At the PBEsol level, Li$_2$TlGaTe$_4$ (I$\bar{4}$) (ε_[001] = -2%, uniaxial) shows a volume per atom of 31 Å3/atom.
According to HSE03, Zr$_4$AlC$_2$As (P$\bar{6}$m2) has a volume per atom of 17 Å3/atom.
According to HSE06, Na$_2$YBiO$_4$ (P2/m) (at p = 5 GPa) has a volume per atom of 14 Å3/atom.
According to PBEsol, Cu2InAlTeSe3 (P1) has a volume per atom of 24 Å3/atom.
At the r2SCAN level, BaNi$_2$Cu$_3$ (P6/mmm) shows a volume per atom of 16 Å3/atom.
At the r2SCAN+SOC level, TaMo (Imma) shows a volume per atom of 17 Å3/atom.
According to MACE-MPA-0 (machine-learned potential), LaMn$_2$Sb$_2$ (P$\bar{3}$m1) has a volume per atom of 26 Å3/atom.
At the MS1 level, Ta$_3$Nb$_2$W (Cmmm) shows a volume per atom of 17 Å3/atom.
At the PBEsol level, VMoN (P4/nmm) shows a volume per atom of 11 Å3/atom.
At the r2SCAN level, Ba$_2$PbS$_3$ (P$\bar{3}$m1) shows a volume per atom of 31 Å3/atom.
At the vdW-DF3-opt2 level, GaAl$_3$N$_3$P (Amm2) (at p = 3 GPa) shows a volume per atom of 13 Å3/atom.
According to PBEsol, Y$_2$ScInN$_4$ (P4mm) ((001) biaxial strain, ε = +2%) has a volume per atom of 14 Å3/atom.
According to MACE-MPA-0 (machine-learned potential), BaScZn$_2$Ge$_2$ (P$\bar{3}$m1) has a volume per atom of 22 Å3/atom.
At the PBEsol+D3 level, KNa2TlCl4 (P2/m) shows a volume per atom of 26 Å3/atom.
At the r2SCAN level, MgTi$_2$O$_4$ spinel (Fd$\bar{3}$m) (ε_[001] = +2%, uniaxial) shows a volume per atom of 11 Å3/atom.
At the r2SCAN level, ScAgSeTe (R$\bar{3}$m) shows a volume per atom of 25 Å3/atom.
According to LDA, Ga4NAs3 (Pmm2) has a volume per atom of 19 Å3/atom.
According to r2SCAN, CaMgSn2O6 (Imm2) has a volume per atom of 12 Å3/atom.
At the mBEEF level, ordered Hf$_{1.5}$Zr$_{0.5}$Pd (P4mm) shows a volume per atom of 19 Å3/atom.
At the PET-OMAD-S (machine-learned potential) level, YVSe$_4$ (I4$_1$/amd) shows a volume per atom of 27 Å3/atom.
At the PET-OMat-S (machine-learned potential) level, chalcopyrite CuBSe$_2$ ((100) biaxial strain, ε = -4.5%) shows a volume per atom of 16 Å3/atom.
At the PBEsol level, RbNaZn$_2$P$_2$ (P$\bar{3}$m1) shows a volume per atom of 22 Å3/atom.
Experimentally, unstrained WS2 (R3m) has a volume of 17.74 Å³/atom (diffraction). According to rev-vdW-DF2, 3R-WS$_2$ (ε_[11$\bar{2}$0] = +0.5%, uniaxial) has a volume per atom of 18 Å3/atom.
According to PET-OMAD-S (machine-learned potential), La$_2$Pd$_2$Si (Immm) has a volume per atom of 22 Å3/atom.
At the rev-vdW-DF2 level, Pt$_3$Cu (P4/mmm) shows a volume per atom of 15 Å3/atom.
At the PBEsol+D3(BJ) level, HgCdSTe (P3m1) shows a volume per atom of 28 Å3/atom.
According to r2SCAN+SOC, Zn$_2$GaAl$_2$ (I4/mmm) has a volume per atom of 18 Å3/atom.
At the optPBE-vdW level, ordered Sn$_{3.5}$Si$_{2.5}$C (R3m) shows a volume per atom of 24 Å3/atom.
According to r2SCAN, TiGeN$_2$O (Cc) has a volume per atom of 15 Å3/atom.
At the HSE06 level, ordered Sn$_{0.25}$Ge$_{0.375}$Si$_{0.375}$ (R3m) shows a volume per atom of 25 Å3/atom.
At the r2SCAN+SOC level, CaZnAsN (P4/nmm) shows a volume per atom of 17 Å3/atom.
According to PBEsol, Hf3TaC4 (Pmmm) has a volume per atom of 12 Å3/atom.